Formula, Symmetry, Case, Functional, Remark, Computed bandgap [eV], experiment
trigonal C4SiTaTi2, "P3m1, #156", -, AM05, -, 0.00, -
orthorhombic As2Fe, "Pnnm, #58", -, MN12-SX, -, 1.59, "band gap 0.2 eV (marcasite, single crystal, electrical resistivity)"
tetragonal AsBiO4, "I41/a, #88", -0.5% biaxial strain parallel to (110), r2SCAN0, -, 5.43, -
tetragonal Hf2NbZn, "P4/mmm, #123", -, HISS, doubtful: it relaxed to a cell whose proportions differ from the given one's by over 8%, 0.00, -
SrSnF6, P312, +3.6% shear strain between [11-20] and [1-100], HSE06 hybrid DFT, -, 8.03, -
tetragonal CsLiMnTe2, "I-4m2, #119", -0.8% biaxial strain parallel to (001), LAK, not the ground state, 1.57, -
monoclinic CrMnS6Ta, "Cm, #8", -, HSE12, -, 0.55, -
HgCd2STe2, Cm, -, SCAN+rVV10, -, 0.27, -
α-NaFeO2-type HfN2Sr, -, -, HSE06 hybrid DFT, -, 1.16, -
rhombohedral AuBa2Sb, "R-3m, #166", -, DD-r2SCANH, -, 1.06, -
In4GaP4Sb, Imm2, at 1.5 GPa, HSE06 hybrid DFT, -, 0.89, -
CdZn5STe4Se, Cm, -, DFT (PBEsol), -, 0.83, -